Simulation summary

| formula | space group | case | experiment | functional | remark | highest optical phonon frequency at Γ [cm⁻¹] |
|---|---|---|---|---|---|---|
| SnZn$_{2}$Pt$_{2}$ | P-3m1, trigonal | - | - | DFT (PBEsol) | without LO-TO splitting | 207 |
| PbMgF$_{6}$ | R-3, rhombohedral | - | - | hybrid DFT (HSE06) | without LO-TO splitting | 596 |
| CoK$_{2}$F$_{2}$Br$_{2}$ | C2/m, monoclinic | biaxial ε$_{∥}$ = +1%, (001) plane | - | CHGNet 0.3.0 (machine-learned potential) | without LO-TO splitting | 357 |
| BiGaO$_{4}$ | Cmmm, orthorhombic | [100], [001] shear strain component = +6.75% | - | BEEF-vdW | without LO-TO splitting | 644 |
| ZnNi$_{2}$Nb | P4/mmm, tetragonal | - | - | DFT (PBEsol) | without LO-TO splitting | 258 |
| Pb$_{2}$SrRb$_{2}$Se$_{4}$ | C2/m, monoclinic | - | - | SevenNet-l3i5 (machine-learned potential) | without LO-TO splitting | 176 |
| Mg$_{2}$Sr$_{3}$BaAs$_{4}$ | Cm, monoclinic | - | - | DFT (PBEsol) | without LO-TO splitting | 275 |
| HfSeTe | P3m1, trigonal | under an applied pressure of 3 GPa | - | r2SCAN+rVV10 | without LO-TO splitting | 213 |
| SO2Cl2 | Fdd2 | at 4 GPa | - | rVV10 | without LO-TO splitting | 1337 |
| Sc$_{2}$Sr$_{3}$O$_{6}$ | I4/mmm, tetragonal | biaxial ε$_{∥}$ = -2.4%, (001) plane | - | DFT (PBEsol) | without LO-TO splitting | 657 |
| Al$_{3}$In$_{3}$Sb$_{2}$As$_{4}$ | P3m1, trigonal | biaxial ε$_{∥}$ = -3%, (11-20) plane | - | SG4 | without LO-TO splitting | 379 |
| GaAgGeSe$_{4}$ | I-4, tetragonal | - | - | DFT (r2SCAN) | without LO-TO splitting | 274 |
| CsSnFBr2 | P21/m | at 3 GPa | - | MACE-MPA-0 (machine-learned potential) | without LO-TO splitting | 417 |
| Ga4AlSb4As | Imm2 | - | - | PET-OMat-S (machine-learned potential) | without LO-TO splitting | 329 |
| B19 IrW | Pmma, orthorhombic | - | - | optB88-vdW | without LO-TO splitting | 180 |
| CuMgPtSb | F-43m | - | - | PET-OMAD-S (machine-learned potential) | without LO-TO splitting | 235 |
| TaScP$_{2}$ | P4/mmm, tetragonal | - | - | hybrid DFT (HSE06) | without LO-TO splitting | 410 |
| Sn$_{2}$HfO$_{6}$ | P-31m, trigonal | - | - | N12 | without LO-TO splitting | 717 |
| ZnBe$_{3}$S$_{2}$Se$_{2}$ | R3m, rhombohedral | biaxial ε$_{∥}$ = -4.5%, (0001) plane | - | DFT (r2SCAN) | without LO-TO splitting | 638 |
| BaZnAsH | P4/nmm | - | - | hybrid DFT (HSE06) | without LO-TO splitting | 844 |
| digallium pentatelluride (Ga$_{2}$Te$_{5}$) | I4/m, tetragonal | biaxial ε$_{∥}$ = +2.4%, (001) plane | - | DFT (PBEsol) | without LO-TO splitting | 231 |
| AuK$_{5}$Br$_{4}$ | C2/m, monoclinic | using the K$_{5}$AuCl$_{4}$ cell parameters | - | DFT (r2SCAN) | without LO-TO splitting | 162 |
| Cu$_{6}$MoTi$_{2}$ | P6/mmm, hexagonal | - | - | PET-MAD-S 1.6 (machine-learned potential) | without LO-TO splitting | 265 |
| ZnAsS$_{3}$ | C2/m, monoclinic | biaxial ε$_{∥}$ = +1%, (001) plane | - | r2SCAN+D3(BJ) | without LO-TO splitting | 419 |
| c-boron arsenide | - | [110], [001] shear strain component = +1.8% | unstrained BAs (zinc blende, F-43m): highest zone-centre phonon = 697.7 cm⁻¹ (single crystal, Raman spectroscopy) | DFT (r2SCAN) | without LO-TO splitting | 709 |
| Cd$_{3}$MgBa$_{2}$Ge$_{4}$ | C222, orthorhombic | - | - | PET-OMAD-S (machine-learned potential) | without LO-TO splitting | 234 |
| beta-gallium(III) selenide | Cc, monoclinic | biaxial ε$_{∥}$ = +3%, (010) plane | - | DFT (r2SCAN) | without LO-TO splitting | 277 |
| Be$_{2}$Cd$_{2}$MgTe$_{5}$ | I-4m2, tetragonal | [001], [110] shear strain component = +2.25% | - | DFT (PBEsol) | without LO-TO splitting | 460 |
| WSrBa$_{2}$O$_{6}$ | Fm-3m, cubic | - | - | BEEF-vdW | without LO-TO splitting | 807 |
| Sn$_{3}$HfO$_{8}$ | Pm, monoclinic | using the HfTi$_{3}$O$_{8}$ cell parameters | - | DFT (r2SCAN) | without LO-TO splitting | 894 |
| Bi$_{2}$MgSrRb$_{2}$ | P-4m2, tetragonal | using the Cs$_{2}$SrMgBi$_{2}$ cell parameters | - | PBE0 | without LO-TO splitting | 174 |
| Sn$_{4}$HgCd$_{3}$S$_{4}$ | Cm, monoclinic | uniaxial [001] strain of +1% | - | DFT (PBEsol) | without LO-TO splitting | 245 |